DFT results

Al₆N₅P [Cm, #8] by GGA-PBEsol => formation energy per atom -1.20 eV/atom
HfZrN₂ [C2/m, #12], ordered C2/m structure by GGA-PBEsol => formation energy per atom -1.97 eV/atom
Li2Ca2AsSb [P4mm] by r²SCAN (remark: doubtful: it includes the strain energy of another functional's geometry) => formation energy per atom -0.86 eV/atom
PtNi3CuAl3 [P4mm] by LDA (remark: doubtful: it includes the strain energy of another functional's geometry) => formation energy per atom -0.58 eV/atom
TiVO₄ [Cmmm, #65] by r²SCAN (remark: doubtful: it includes the strain energy of another functional's geometry) => formation energy per atom -2.95 eV/atom
Hf3Zr2O10 [I4/mmm] by MACE-MPA-0 (machine-learned potential) => formation energy per atom -3.58 eV/atom
Au3Sn [P-6m2] by AM05 (remark: doubtful: it includes the strain energy of another functional's geometry) => formation energy per atom 0.07 eV/atom
NaAsNF [R3m, #160] by LDA (remark: doubtful: it includes the strain energy of another functional's geometry) => formation energy per atom -1.11 eV/atom
Cd₄BeZnSe₂Te₄ [P3m1, #156] by GGA-PBEsol => formation energy per atom -0.38 eV/atom
GaAl₂BBi₄ [P3m1, #156] by GGA-PBE => formation energy per atom 0.35 eV/atom
InNaO [P4/mmm, #123] by MS2 (remark: doubtful: it includes the strain energy of another functional's geometry) => formation energy per atom -0.99 eV/atom
GeSi13 [R3m] by PBE+D2 (remark: doubtful: it includes the strain energy of another functional's geometry) => formation energy per atom 0.01 eV/atom
FeCoPtNi [P2/m, #10] by LDA => formation energy per atom -0.02 eV/atom
PbSn₄Te₅ [I4/mmm, #139] by SCAN => formation energy per atom -0.25 eV/atom
YSc₄N₅ [C2/m, #12] by GGA-PBEsol => formation energy per atom -1.99 eV/atom
Au₂Bi [P6₃/mmc, #194] by PET-OMAD-S (machine-learned potential) => formation energy per atom 0.08 eV/atom
Cd₆S₅Se [P3m1, #156] by r²SCAN (remark: doubtful: it includes the strain energy of another functional's geometry) => formation energy per atom -0.80 eV/atom
Al₄PAs₂Sb [Pmm2, #25] by PBE+D3(BJ) (remark: doubtful: it includes the strain energy of another functional's geometry) => formation energy per atom -0.34 eV/atom
CdZnPF [P-6m2] by PET-MAD-S 1.6 (machine-learned potential) => formation energy per atom -1.06 eV/atom
Ga2NBr [P-6m2] by LDA => formation energy per atom -0.38 eV/atom
ZnIn₂SiO₆ [P-6m2, #187] by GGA-PBE => formation energy per atom -1.63 eV/atom
Sn₄Se₅S₃ [Cm, #8] by r2SCAN+D3(BJ) (remark: doubtful: it includes the strain energy of another functional's geometry) => formation energy per atom -0.49 eV/atom
VWSi₄ [C2/m, #12] by SCAN (remark: doubtful: it includes the strain energy of another functional's geometry) => formation energy per atom -0.33 eV/atom
SiGe [I-4m2, #119] by PET-OMAD-S (machine-learned potential) => formation energy per atom 0.22 eV/atom
TiMoCoAl₅ [P4/mmm, #123] by SevenNet-l3i5 (machine-learned potential) => formation energy per atom -0.31 eV/atom
LiSrZrNbO6 [F-43m] by LAK => formation energy per atom -3.18 eV/atom
NaLaHf₂O₆ [I-42m, #121] by SevenNet-l3i5 (machine-learned potential) => formation energy per atom -3.27 eV/atom
BaSi [Cmcm] by GGA-PBEsol => formation energy per atom -0.47 eV/atom; vs experiment: formation enthalpy -100.2 kJ/mol, or -0.5193 eV/atom (powder, Knudsen effusion vapour pressures)
B4AlNAs4 [R3m] by SevenNet-0 (machine-learned potential) => formation energy per atom -0.23 eV/atom
MgSn₅O₆ [P4mm, #99] by rSCAN (remark: doubtful: it includes the strain energy of another functional's geometry) => formation energy per atom -1.61 eV/atom
TaWS₃Te [P3m1, #156] by SevenNet-l3i5 (machine-learned potential) (remark: doubtful: it includes the strain energy of another functional's geometry) => formation energy per atom -0.65 eV/atom
Al₃GaSe₆ [R3, #146] by r²SCAN (remark: doubtful: it includes the strain energy of another functional's geometry) => formation energy per atom -0.81 eV/atom